DFT results

* Pt$_3$PdGeSi$_3$ (Pm), -2% uniaxial strain along [100]: LDA volume 15 Å³/atom
* WMoSe$_2$Te$_2$ (P$\bar{6}$m2): rev-vdW-DF2 volume 23 Å³/atom
* InGaO$_3$ (R3c), +0.8% biaxial strain in the (0001) plane: r2SCAN volume 11 Å³/atom [measured: unstrained InGaO3 (P63/mmc): volume 11.42 Å³/atom (diffraction)]
* SrZrGe$_2$Si$_2$ (Imm2): PET-OMAD-S (machine-learned potential) volume 21 Å³/atom
* AlB$_5$N$_6$ (Amm2): rev-vdW-DF2 volume 10 Å³/atom
* monoclinic hafnia (P2$_1$/c), -1% biaxial strain in the (001) plane: PBE volume 12 Å³/atom [measured: unstrained HfO2 (P21/c): volume 11.53 Å³/atom (diffraction)]
* K2TaCl6 (Fm-3m), at 0.5 GPa: PBEsol volume 25 Å³/atom [measured: K2TaCl6 (Fm-3m) at ambient pressure: volume 27.72 Å³/atom (293 K, diffraction)]
* SnSSe (P2$_1$/m), +0.8% biaxial strain in the (100) plane: PBE+D3(BJ) volume 24 Å³/atom
* MoNI (P$\bar{6}$m2), at 1.5 GPa: rev-vdW-DF2 volume 16 Å³/atom
* MgSrO$_4$ (I422): PBEsol+D3 volume 11 Å³/atom
* NaHNb$_2$O$_6$ (R3): SevenNet-l3i5 (machine-learned potential) volume 12 Å³/atom
* Ti$_2$ZrS$_3$Se$_3$ (P3m1), +1.5% uniaxial strain along [1-100]: rev-vdW-DF2 volume 21 Å³/atom
* Fe$_2$Co$_2$PtNi$_3$ (P4mm): EAM (force field) volume 11 Å³/atom
* TiV2N3 (I4/mmm): PBEsol volume 9 Å³/atom
* Chevrel-phase BaMo$_6$S$_8$: MACE-MPA-0 (machine-learned potential) volume 20 Å³/atom [measured: volume 19.54 Å³/atom (177 K, diffraction)]
* zirconium(IV) sulfide (ZrS$_2$) (I4$_1$/amd): PBEsol volume 23 Å³/atom
* cadmium germanium nitride (CdGeN$_2$) (P2$_1$/c): PBE volume 14 Å³/atom
* γ-silicon nitride (Fd$\bar{3}$m): PET-OMat-S (machine-learned potential) volume 8 Å³/atom [measured: Si3N4 (P63/m): volume 10.39 Å³/atom (200 K, diffraction)]
* bcc niobium metal, at 12 GPa: PBEsol volume 16 Å³/atom [measured: Nb (Im-3m) at ambient pressure: volume 18.07 Å³/atom (diffraction)]
* Y$_3$GaAl$_4$O$_{12}$ (R3): SevenNet-l3i5 (machine-learned potential) volume 10 Å³/atom
* Hg$_2$ZnTe$_3$ (I$\bar{4}$m2): PBEsol volume 32 Å³/atom
* TiMoN$_2$ (P$\bar{6}$m2), +2% biaxial strain in the (0001) plane: CHGNet 0.3.0 (machine-learned potential) volume 10 Å³/atom
* Nb$_3$WO$_8$ (P2/m): SevenNet-l3i5 (machine-learned potential) volume 12 Å³/atom
* Fe$_3$Ni$_5$Zn$_2$ (P4/mmm): PET-OMat-S (machine-learned potential) volume 12 Å³/atom
* In$_2$Ga$_4$ScAlO$_{12}$ (P1): PBEsol volume 11 Å³/atom
* BaPbSn$_2$Se$_6$ (P4/mmm): PBEsol volume 29 Å³/atom
* La$_2$PbSnS$_6$ (P2$_1$/c), -3.6% uniaxial strain along [100]: PET-OMat-S (machine-learned potential) volume 25 Å³/atom
* Ga4Se3S (P3m1), -2% biaxial strain in the (0001) plane: PBE+D3(BJ) volume 23 Å³/atom
* MgSbBiS (P4/nmm), at 3 GPa: r2SCAN volume 24 Å³/atom
* LiAgN$_2$O$_4$ (Cm): SevenNet-l3i5+D3(BJ) (machine-learned potential) volume 11 Å³/atom
* magnesia (MgO) (P4/mmm): vdW-DF2 volume 16 Å³/atom [measured: MgO (Fm-3m): volume 9.34 Å³/atom (diffraction)]
* NbSiGeC (R3m): WC volume 17 Å³/atom